{"formula": "Sc2AuGa3", "sg": "P3m1", "xc": "LDA", "remark": "doubtful: it includes the strain energy of another functional's geometry", "formation energy from the elements [eV atom⁻¹]": -0.75}
{"formula": "Pb3SnS4", "sg": "C2/c", "xc": "N12", "formation energy from the elements [eV atom⁻¹]": -0.41}
{"formula": "Ba4SbTe2Cl", "sg": "I4/mmm", "xc": "SG4", "formation energy from the elements [eV atom⁻¹]": -1.65}
{"formula": "Zr2Zn3Al3", "sg": "Pmmm", "xc": "PET-MAD-S 1.6 (machine-learned potential)", "formation energy from the elements [eV atom⁻¹]": -0.49}
{"formula": "Eu3MgPt4", "sg": "P4/mmm", "xc": "HSE06", "formation energy from the elements [eV atom⁻¹]": -0.79}
{"formula": "tungsten mononitride (WN)", "sg": "P63mc", "case": "started as wurtzite", "xc": "MACE-MPA-0 (machine-learned potential)", "formation energy from the elements [eV atom⁻¹]": -0.16, "experiment": "WN (phase not stated): formation enthalpy -24 kJ/mol"}
{"formula": "P2S2Se", "sg": "Immm", "xc": "MS-B86bl", "formation energy from the elements [eV atom⁻¹]": 0.32}
{"formula": "Mg3ScTe4", "sg": "Cmmm", "xc": "PBEsol", "formation energy from the elements [eV atom⁻¹]": -0.88}
{"formula": "VZn5Ag2", "sg": "I4/mmm", "xc": "PET-OMat-S (machine-learned potential)", "formation energy from the elements [eV atom⁻¹]": -0.02}
{"formula": "NiZr4N5", "sg": "I4/m", "xc": "r2SCAN+rVV10", "formation energy from the elements [eV atom⁻¹]": -1.61}
{"formula": "Hg3Mg2Te5", "sg": "R-3m", "xc": "r2SCAN", "remark": "doubtful: it includes the strain energy of another functional's geometry", "formation energy from the elements [eV atom⁻¹]": -0.35}
{"formula": "VZrS4", "sg": "I-4", "xc": "PBEsol", "formation energy from the elements [eV atom⁻¹]": -0.85}
{"formula": "Sc4Ag2NiAl", "sg": "R-3m", "xc": "AM05", "remark": "doubtful: it includes the strain energy of another functional's geometry", "formation energy from the elements [eV atom⁻¹]": -0.35}
{"formula": "RuRhNi2Cu8", "sg": "I4/mmm", "xc": "optB88-vdW", "remark": "doubtful: it includes the strain energy of another functional's geometry", "formation energy from the elements [eV atom⁻¹]": 0.11}
{"formula": "BeZn2Te2Se", "sg": "Cm", "xc": "mBEEF", "remark": "doubtful: it includes the strain energy of another functional's geometry", "formation energy from the elements [eV atom⁻¹]": -0.53}
{"formula": "TiWIrCu", "sg": "Pm", "xc": "r2SCAN", "formation energy from the elements [eV atom⁻¹]": -0.18}
{"formula": "SrCaCoMoO6", "sg": "P4/n", "xc": "GAM", "remark": "doubtful: it includes the strain energy of another functional's geometry", "formation energy from the elements [eV atom⁻¹]": -1.81}
{"formula": "NaAcFeH6", "sg": "P3m1", "xc": "PET-OMat-S (machine-learned potential)", "formation energy from the elements [eV atom⁻¹]": -0.37}
{"formula": "NbMoCN", "sg": "P3m1", "xc": "r2SCAN", "formation energy from the elements [eV atom⁻¹]": -0.52}
{"formula": "WRuCu", "sg": "I4mm", "xc": "PET-OMat-S (machine-learned potential)", "formation energy from the elements [eV atom⁻¹]": 0.16}
{"formula": "NbCo2Al3", "sg": "P4/mmm", "xc": "r2SCAN", "formation energy from the elements [eV atom⁻¹]": -0.50}
{"formula": "LiZrNO", "sg": "Pmmn", "xc": "RPA@r2SCAN", "remark": "doubtful: it includes the strain energy of another functional's geometry", "formation energy from the elements [eV atom⁻¹]": -2.25}
{"formula": "YSc4AlN6", "sg": "P2/m", "xc": "r2SCAN", "formation energy from the elements [eV atom⁻¹]": -1.93}
{"formula": "Zr2Ni7", "sg": "C2/m", "xc": "r2SCAN", "remark": "doubtful: it includes the strain energy of another functional's geometry", "formation energy from the elements [eV atom⁻¹]": -0.41, "experiment": "formation enthalpy -365.4 kJ/mol (298 K, direct synthesis calorimetry)"}
{"formula": "Pb3ZnSe3Te", "sg": "Pm", "xc": "r2SCAN+rVV10+SOC", "remark": "doubtful: it includes the strain energy of another functional's geometry", "formation energy from the elements [eV atom⁻¹]": -0.40}
{"formula": "Sc6Zn5Si", "sg": "Cmmm", "xc": "PET-MAD-S 1.6 (machine-learned potential)", "formation energy from the elements [eV atom⁻¹]": -0.50}
{"formula": "C10H8Br2F2Sb2Pd", "sg": "P-1", "xc": "HSE06", "remark": "doubtful: it includes the strain energy of another functional's geometry", "formation energy from the elements [eV atom⁻¹]": 0.01}
{"formula": "Rh2Ga2Sn", "sg": "P-3m1", "xc": "LDA", "formation energy from the elements [eV atom⁻¹]": -0.47}
{"formula": "FeCuGa2", "sg": "P4/mmm", "xc": "PBEsol", "formation energy from the elements [eV atom⁻¹]": -0.09}
{"formula": "Mg2ZnSnSe4", "sg": "Pmm2", "xc": "HSE06", "remark": "doubtful: it includes the strain energy of another functional's geometry", "formation energy from the elements [eV atom⁻¹]": -0.86}
{"formula": "SrCaO2", "sg": "P-3m1", "case": "P-3m1 order with 38% unlike pairs", "xc": "PBEsol", "formation energy from the elements [eV atom⁻¹]": -2.80}
{"formula": "D03 triiron silicide", "xc": "optB86b-vdW", "formation energy from the elements [eV atom⁻¹]": -0.33, "experiment": "formation enthalpy -93.8 kJ/mol (298 K)"}